Computed values

When Mn2Sn2Ge (No. 64) is calculated with PBE, the largest single-site spin moment (m_max) is 2.820 Bohr magnetons.
When Sr2Ni2Cd (C2/c) is calculated with PBE, the largest single-site spin moment (m_max) is 0.000 Bohr magnetons.
We ran r2SCAN+rVV10 on MnSb2F12 (P-1) and found that its largest single-site spin moment (m_max) is 4.622 Bohr magnetons.
We ran PBE on LuFe2O4 (No. 12) and found that its largest single-site spin moment (m_max) is 3.589 Bohr magnetons.
When CsRb2Mn3F9 (No. 194) is calculated with PBE+U, the largest single-site spin moment (m_max) is 4.660 Bohr magnetons.
We ran LDA+U on MnFeC2O6 (No. 148) and found that its largest single-site spin moment (m_max) is 4.657 Bohr magnetons.
When sarcopside-type Ni3P2O8 (No. 14) is calculated with LDA+U, the largest single-site spin moment (m_max) is 1.726 Bohr magnetons.
We ran PBE on Ag3V5P6 (No. 217) and found that its largest single-site spin moment (m_max) is 1.740 Bohr magnetons.
When Rb2MgNiF6 (No. 166) is calculated with PBE+U, the largest single-site spin moment (m_max) is 1.840 Bohr magnetons.
We ran PBEsol on Li2FeP2Se6 (No. 149) and found that its largest single-site spin moment (m_max) is 3.235 Bohr magnetons.
When CsKMnF6 (No. 63) is calculated with r2SCAN, the largest single-site spin moment (m_max) is 2.820 Bohr magnetons.
We ran PBEsol on Bi2FeAlO6 (No. 12) (remark: doubtful) and found that its largest single-site spin moment (m_max) is 2.233 Bohr magnetons.
We ran PBEsol on FePt (No. 221) (at the lattice parameters of FeCo) and found that its largest single-site spin moment (m_max) is 2.040 Bohr magnetons. In the lab, unstrained FePt (P4/mmm) shows an ordered moment of 2.8 μB (for Fe).
We ran PBE on Y2Mn2O7 (Fd-3m) (spins ferromagnetic) and found that its largest single-site spin moment (m_max) is 2.963 Bohr magnetons.
We ran LDA on Mg3FeTe4 (No. 115) (ε_biax = +3.6% in the (110) plane, all other strains zero) and found that its largest single-site spin moment (m_max) is 2.861 Bohr magnetons and its average in-plane stress (tensile positive) is 2.776 GPa.
We ran HSE06 on Sr2RuNbO6 (No. 87) (biaxially strained by +1.5% in the (001) plane) and found that its largest single-site spin moment (m_max) is 0.664 Bohr magnetons.
We ran BLYP on K2NaCrF6 (No. 225) and found that its largest single-site spin moment (m_max) is 2.741 Bohr magnetons.
When a free-standing 2D crystal of VPBr (in-plane ε_xx = ε_yy = +1%) is calculated with LDA (remark: doubtful: the smearing may have much effect on the result), the largest single-site spin moment (m_max) is 0.000 Bohr magnetons.
We ran PBE+U on Cu2FeSiTe4 (No. 42) (biaxially strained by -1.6% in the (001) plane) and found that its largest single-site spin moment (m_max) is 3.519 Bohr magnetons.
When ScNiBO4 (No. 26) is calculated with PBE+U, the largest single-site spin moment (m_max) is 1.800 Bohr magnetons.
When La3FeAl2O9 (No. 65) is calculated with LDA (remark: doubtful), the largest single-site spin moment (m_max) is 1.070 Bohr magnetons.
When hexagonal perovskite RbNiCl3 (+2% strain along the [0001] axis, no transverse cell relaxation) is calculated with PBE, the largest single-site spin moment (m_max) is 1.491 Bohr magnetons, the ΔE vs. the undeformed cell is 1.177 meV/atom and the uniaxial stress (tension positive) is 0.971 GPa. Experimentally, unstrained RbNiCl3 (hexagonal, P63/mmc) has an ordered moment of 1.5 μB (for Ni, 4.2 K).
When Ni2PbAs (No. 62) is calculated with PBE, the largest single-site spin moment (m_max) is 0.000 Bohr magnetons.
We ran PBE+U on Li4BaEu2Pb8 (No. 12) and found that its largest single-site spin moment (m_max) is 6.760 Bohr magnetons.